First-principles data

PET-OMat-S (machine-learned potential) gives cubic HgNdMgLi (space group F-43m) (remark: not the ground state) a shear modulus (Hill average) of 9.56 GPa, a Young's modulus (Hill average) of 26.51 GPa, an elastic constant C11 of 44.43 GPa, an elastic constant C12 of 36.22 GPa, an elastic constant C44 of 16.64 GPa and a Poisson's ratio (Hill average) of 0.387. HSE06 hybrid DFT predicts that trigonal HfSiC2 (space group P3m1) has a calculated smallest direct gap of 1.999 eV. DFT-LDA predicts that rhombohedral ordered Mg0.5Hg0.5S (space group R3m) has a bulk modulus of 61 GPa. Experiment gives AlN (Fm-3m) a bulk modulus of 221 GPa (rocksalt). SevenNet-l3i5 (machine-learned potential) predicts that rock-salt AlN has a bulk modulus of 269 GPa. DFT (PBE) predicts that trigonal WTeSO9 (space group P3m1) has a formation energy of -0.9 eV per atom. PBE0 predicts that trigonal ordered CuIn0.5Ga0.5O2 (space group P-3m1) has a calculated smallest direct gap of 3.583 eV. Experiment gives Tm (P63/mmc) an ordered moment of 7 μB (hexagonal, for Tm, neutron diffraction). WC predicts that Tm (space group P63/mmc) has a density of states within about 0.2 eV of the Fermi level of 11.75 states/eV per atom, a mean Fermi velocity of 0.315 10⁵ m/s, a spin polarisation near the Fermi level of -90.44 % and a largest spin moment on one atom of 1.165 μB. DFT (PBEsol) gives In2SiGeO7 (space group Cm) a calculated band gap of 2.5 eV. DFT (PBEsol) predicts that Zr4Nb2C3N3 (space group P-3m1) (+2.4% uniaxial strain along [11-20]) has a mean transverse strain of -0.580 %. Experimentally, unstrained MnH2O2 (trigonal, P-3m1) has an ordered moment of 4.9 μB (for Mn, 4.2 K). revTPSS predicts that trigonal MnH2O2 (space group P-3m1) (keeping the MgH2O2 lattice) has a largest spin moment on one atom of 4.453 μB. r2SCAN+D3(BJ) predicts that a two-dimensional structure of ordered Sn0.5Si0.5S0.5Se1.5 (under an in-plane biaxial strain of +2.4%) (remark: doubtful) has an ionization energy of 6.1 eV. Experimentally, SnPbO3 (Fd-3m) has a volume of 15.39 Å³/atom (diffraction). DFT (PBE) gives cubic perovskite SnPbO3 a volume of 14 Å³ per atom. PBE+D3(BJ)+SOC predicts that orthorhombic BaSi (space group Cmcm) (ε_biax = +3% in the (001) plane) has a density of states within about 0.2 eV of the Fermi level of 0.385 states/eV per atom. Stillinger-Weber (force field) gives trigonal ordered Cd0.5Zn0.5Se0.5Te0.5 (space group P3m1) (uniaxial strain ε = -0.8% along [11-20]) an energy relative to the unstrained cell of 0.379 meV/atom and a uniaxial stress, positive in tension of -0.540 GPa. PW91 gives hexagonal HfTa2N3 (space group P-6) (keeping the Ta2NbN3 lattice) a density of states within about 0.2 eV of the Fermi level of 0.232 states/eV per atom. DFT (PBE) predicts that trigonal PdCoNi (space group P3m1) has a density of 9.846 g/cm³, a mean distance to the nearest neighbour of 2.508 Å, a lattice constant a of 2.632 Å, a lattice constant c of 6.299 Å and a mean distance from the Ni site to its 12 nearest neighbours of 2.596 Å.